{"compound": "KSbTe2", "space_group": "R-3m, #166", "method": "HSE", "calculated band gap [eV]": 1.2}
{"compound": "Zr3Lu2O9", "space_group": "P1, #1", "method": "r²SCAN", "density [g/cm³]": 7.46, "energy above competing phases [meV/atom]": 11, "cohesive energy [eV/atom]": 7.45}
{"compound": "AlNbTa2B8", "space_group": "P6/mmm, #191", "method": "r²SCAN", "volume [Å³ per atom]": 9}
{"compound": "Zn2Ca2I", "space_group": "P6_3/mmc, #194", "method": "r²SCAN", "phonon-limited resistivity at 300 K along the best direction [μΩ cm]": 22.30, "ratio of the highest to the lowest resistivity by direction": 32.82, "phonon-limited resistivity at 77 K by Ziman's formula in r2SCAN [μΩ cm]": 6.07, "rise of the phonon-limited resistivity with temperature at 300 K in r2SCAN [% per K]": 0.351, "Drude lifetime of the electrons at 300 K in r2SCAN [fs]": 11.4, "plasma energy in r2SCAN [eV]": 3.62}
{"compound": "AgNi3N", "space_group": "Pm-3m, #221", "method": "r2SCAN, from the Fermi surface", "mean plasma frequency [eV]": 3.62}
{"compound": "orthorhombic InS", "method": "r2SCAN+rVV10", "net moment [μB per atom]": 0.0}
{"compound": "Bi2LaO4Cl", "space_group": "P4/mmm, #123", "observed": "Bi2LaO4Cl (P21/c): band gap = 2.79 eV (powder, optical absorption edge)", "method": "HSE", "calculated band gap [eV]": 2.2}
{"compound": "ordered Ba0.5Sr0.5TiO3", "space_group": "Fm-3m, #225", "method": "r²SCAN", "volume [Å³ per atom]": 12}
{"compound": "YSe", "space_group": "P6_3/mmc, #194", "method": "r²SCAN", "states at Fermi level [per eV per atom]": 0.228}
{"compound": "SrGeI4", "space_group": "P2_1/m, #11", "method": "r2SCAN+rVV10", "mean electron mass [electron masses]": 0.68}
{"compound": "ordered W0.25Mo0.75Te1.5Se0.5", "space_group": "P-6m2, #187", "method": "HSE", "calculated band gap [eV]": 0.8}
{"compound": "K2TaO3(OH)", "space_group": "Cm", "method": "r²SCAN", "net moment [μB per atom]": 0.0}
{"compound": "weberite-type TaHo3O7", "method": "r²SCAN", "shear modulus [GPa]": 91, "Young's modulus [GPa]": 229}
{"compound": "BeZn7Si4O16", "space_group": "P2, #3", "method": "r²SCAN", "remark": "without LO-TO splitting", "top optical phonon [cm⁻¹]": 966}
{"compound": "Mo2CuBe3", "space_group": "P63/mmc", "method": "r²SCAN", "energy of formation [eV per atom]": -0.2}
{"compound": "SnTlKTe5", "space_group": "I4/mcm, #140", "system": "temperature: 300", "method": "Boltzmann equation in PET-MAD, on a structure that the potential relaxed and DFT didn't", "mean lattice thermal conductivity at 300 K by the Boltzmann equation in a learned potential [W/(m K)]": 0.47, "lattice thermal conductivity in its best direction at 300 K by the Boltzmann equation in a learned potential [W/(m K)]": 0.67, "lattice thermal conductivity in its worst direction at 300 K by the Boltzmann equation in a learned potential [W/(m K)]": 0.37, "ratio of the best direction's lattice thermal conductivity to the worst's at 300 K by the Boltzmann equation in a learned potential": 1.81, "mean lattice thermal conductivity with one isotope of each element at 300 K by the Boltzmann equation in a learned potential [W/(m K)]": 0.47, "mean width of the phonons, as a share of their frequency, at 300 K by the Boltzmann equation in a learned potential [%]": 4.5}
{"compound": "LaHI2", "space_group": "R3m", "method": "r2SCAN+rVV10", "density [g/cm³]": 5.45, "energy above competing phases [meV/atom]": -70, "cohesive energy [eV/atom]": 3.88}
{"compound": "MgAgBi", "space_group": "F-43m", "method": "r2SCAN+rVV10", "energy of formation [eV per atom]": -0.1}
{"compound": "ordered Cd0.2Zn0.8Se", "space_group": "I-4m2, #119", "method": "r²SCAN", "electronic permittivity": 6.48, "lowest optical vibration at Γ [cm⁻¹]": 42, "top vibration frequency [cm⁻¹]": 241}
{"compound": "NbRu2Be", "space_group": "Fm-3m", "method": "PBEsol with the coupling to phonons", "Sommerfeld coefficient γ [mJ/(mol K²)]": 9.11}
{"compound": "RbSb4O6Cl", "space_group": "P6/mmm, #191", "method": "HSE", "calculated least direct gap [eV]": 3.95}
{"compound": "BeLi6O4", "space_group": "P4_2/nmc, #137", "system": "temperature: 300, bands: hse06, carriers: holes, doping: 19", "method": "r2SCAN's bands fitted to HSE06's (with spin-orbit coupling)", "band gap of the bands used, in HSE06 with spin-orbit coupling [eV]": 7.14}
{"compound": "LiB5C", "space_group": "P2_12_12_1, #19", "method": "r2SCAN+rVV10", "net moment [μB per atom]": 0.0}
{"compound": "GaGeP", "space_group": "Pmn21", "method": "r²SCAN", "calculated least direct gap [eV]": 0.97}